With DFT (r2SCAN), we obtain for InAsSe (Pnma) a V/N of 28 Å3/atom. Calculations on CaIn2As2 (P6_3/mmc) with DFT (r2SCAN) yield a V/N of 27 Å3/atom. Calculations on Mg4Ni5Sb4 (R3m) with DFT-PBEsol yield a V/N of 17 Å3/atom. With DFT (r2SCAN), we obtain for BaSn2S5 (Pccn) a V/N of 26 Å3/atom. As measured, it has a volume of 25.21 Å³/atom (293 K, diffraction). Calculations on HfCr2 (Fd-3m) (no spin) with DFT (r2SCAN) yield a V/N of 15 Å3/atom. Calculations on CuMg3Cr8F48 (P-1) with r2SCAN+U+rVV10 yield a V/N of 12 Å3/atom. Calculations on La3Nb8O24 (C2/m) with DFT (r2SCAN) yield a V/N of 14 Å3/atom. Calculations on Nb2VC2 (C2/c) with DFT (r2SCAN) yield a V/N of 12 Å3/atom. With DFT (r2SCAN), we obtain for Mn4Rh3Ga2 (P-1) a V/N of 14 Å3/atom. With r2SCAN+rVV10, we obtain for Y2S3 (R-3m) a V/N of 25 Å3/atom. As measured, Y2S3 (P21/m) has a volume of 23.57 Å³/atom (293 K, diffraction). With DFT (r2SCAN), we obtain for NaBO2 (R-3c) a V/N of 11 Å3/atom. As measured, it has a volume of 11.08 Å³/atom (diffraction). Calculations on Ti3ON (Imm2) with DFT (r2SCAN) yield a V/N of 11 Å3/atom. Calculations on Tl2F3 (C2/m) with DFT (r2SCAN) yield a V/N of 20 Å3/atom. With DFT (r2SCAN), we obtain for Hf2Zr2N3 (R-3m) a V/N of 14 Å3/atom. Calculations on NaPd3B (Pm-3m) with DFT (r2SCAN) yield a V/N of 15 Å3/atom. With DFT (r2SCAN), we obtain for K2Ag4In3 (C2/m) a V/N of 29 Å3/atom. With HSE06+D3, we obtain for Mg2Te3O8 (C2/c) a V/N of 14 Å3/atom. With DFT (r2SCAN), we obtain for Y3Sb2S (P-3m1) a V/N of 27 Å3/atom. Calculations on Cs2WO4 (Pnma) with DFT (r2SCAN) yield a V/N of 23 Å3/atom. With DFT (r2SCAN), we obtain for Ba2CaC6O6N6 (R-3) a V/N of 12 Å3/atom. Measurements on Ba2CaC6O6N6 (R-3) find a volume of 12.32 Å³/atom (153 K, diffraction). Calculations on Sc3MgN (Pm-3m) with DFT (r2SCAN) yield a V/N of 18 Å3/atom. Calculations on Pd3S4 (R-3m) with vdW-DF-cx yield a V/N of 17 Å3/atom. With revTPSS, we obtain for Fe2Zn5 (P4/mbm) a V/N of 13 Å3/atom. Calculations on BeGa2S4 (I-42m) with DFT-PBEsol yield a V/N of 19 Å3/atom. Calculations on Hf3AlB8 (P6/mmm) with DFT (LDA) yield a V/N of 9 Å3/atom. Calculations on Mo8O15 (Pmm2) with r2SCAN+U yield a V/N of 12 Å3/atom. With DFT (r2SCAN), we obtain for OsNb15N16 (Fmm2) a V/N of 11 Å3/atom. Calculations on ScV2Al20 (Fd-3m) with DFT (r2SCAN) yield a V/N of 16 Å3/atom. As measured, it has a volume of 16.56 Å³/atom (diffraction). With DFT (r2SCAN), we obtain for AlTi2O5 (Cmcm) a V/N of 11 Å3/atom. With PBE0, we obtain for PbGeF6 (R-3) a V/N of 17 Å3/atom. Calculations on SrCd15Zn16Se32 (I-4m2) with HSEsol yield a V/N of 25 Å3/atom. Calculations on MgNiGe2O6 (R3) with r2SCAN+U yield a V/N of 10 Å3/atom.